Calculated properties

## Ga3PAsSb (No. 44)
LDA results
volume: 23 Å³/atom

## Cs5SrCaP3 (cesium strontium calcium phosphide) (No. 119)
revPBE+D3(BJ) results
remark: doubtful: it includes the strain energy of another functional's geometry
energy of formation: -0.4 eV/atom

## HfTa3C4 (C2/m)
revPBE results
density of states within about 0.2 eV of the Fermi level: 0.294 states/eV per atom

## Ge5SiC2 (R3m), -1% biaxial strain in the (0001) plane
GGA-PBEsol results
lattice constant a: 3.544 Å
lattice constant c: 36.09 Å
density: 5.269 g/cm³
mean distance to the nearest neighbour: 2.116 Å
shortest distance from C to its first shell of neighbours: 1.983 Å
longest distance from C to its first shell of neighbours: 2.132 Å

## platinum diselenide, freestanding sheet, strained +1.2% along both in-plane axes
r²SCAN results
electron affinity: 4.4 eV

## zinc-blende SiGe (F-43m), -1% biaxial strain in the (001) plane
LDA results
remark: without LO-TO splitting
top optical phonon: 418 cm-1
expt.: Si0.5Ge0.5 (diamond-type random alloy, Fd-3m): highest zone-centre phonon 490 cm⁻¹ (film, 300 K, Raman scattering)

## cubic perovskite BaRuO3 (Pm-3m)
GGA-PBEsol results
remark: doubtful
volume: 13 Å³/atom
expt.: BaRuO3 (R-3m): volume 13.78 Å³/atom (diffraction)

## YAlO3 (Imma), -2% biaxial strain in the (001) plane
HSE06@PBE results
calculated smallest direct gap: 6.154 eV

## MgCu2SiSe4 (Pmn21), -4.5% uniaxial strain along [100]
PET-OMat-S (machine-learned potential) results
volume: 22 Å³/atom
expt.: unstrained MgCu2SiSe4 (Pmn21): volume 21.98 Å³/atom (293 K, diffraction)

## Ge3Si13 (No. 8), -0.8% equibiaxial strain in (001)
GGA-PBEsol results
hole mass (harmonic mean over directions): 0.193 m_e

## YLuAl2O6 (yttrium lutetium aluminum oxide) (No. 164)
mBJ results
mean electron mass: 0.46 m_e

## WTa2 (P-3m1)
r²SCAN results
volume: 17 Å³/atom

## YCo4B (P6/mmm), no spin
WC results
volume: 12 Å³/atom
expt.: YCo4B (P6/mmm): volume 12.54 Å³/atom (diffraction)

## GaGe2SbS5, freestanding sheet, lattice parameters set to ScGe2SbS5 values
HSE results
calculated band gap: 1.1 eV

## Co3Fe3AsP2 (No. 6)
LDA results
density of states within about 0.2 eV of the Fermi level: 0.795 states/eV per atom
spin polarisation near the Fermi level: -74.86 %
largest spin moment on one atom: 2.007 μB

## MnFe2Ni3 (P4/mmm)
PET-OMat-S (machine-learned potential) results
elastic constant C44: 117.7 GPa